Calculated properties

Compound & Space group & Case & Functional & Volume [Å³/atom] & observed \\
\hline
Cs$_2$PbCl$_2$At$_2$ & #139 & - & LDA & 41 & - \\
K$_3$As & #194 & - & PET-OMAD-S (machine-learned potential) & 36 & volume 36.99 Å³/atom (diffraction) \\
BeZn$_3$Te$_4$ & #121 & -1% isotropic strain within the (001) plane & PET-OMAD-S+D3(BJ) (machine-learned potential) & 25 & - \\
K$_3$In$_2$Br$_5$ & #139 & - & r²SCAN & 36 & - \\
Ag$_2$B$_2$SeTe$_3$ & #5 & +3% isotropic strain within the (001) plane & r²SCAN & 23 & - \\
ZnV2O6 & Amm2 & - & PBEsol & 15 & ZnV2O6 (C2): volume 11.07 Å³/atom (diffraction) \\
Mg$_2$GeO$_4$ & #74 & - & PET-OMat-S (machine-learned potential) & 11 & Mg2GeO4 (Fd-3m): volume 10.01 Å³/atom (diffraction) \\
MgGa & #65 & - & r²SCAN & 19 & MgGa (I41/a): volume 19.16 Å³/atom (diffraction) \\
Cu$_3$VS$_3$Se & #160 & uniaxial strain ε = +1.5% along [11$\bar{2}$0] & PET-OMat-S (machine-learned potential) & 20 & - \\
MoFe$_3$Si$_2$ & #123 & uniaxial strain ε = +0.8% along [001] & vdW-DF-C09 & 11 & - \\
CdZnTe$_2$ & #25 & -1% isotropic strain within the (001) plane & PET-OMat-S (machine-learned potential) & 33 & - \\
LiLaO$_2$ & #166 & - & PET-MAD-S 1.6 (machine-learned potential) & 18 & - \\